Benchmark for Dy2(SO3)2(SO4)·2H2O (C2/c)

Volume. Measurements give 11.86 Å³/atom (296 K, diffraction). Calculations give 11.65 Å³/atom with DFT-r2SCAN.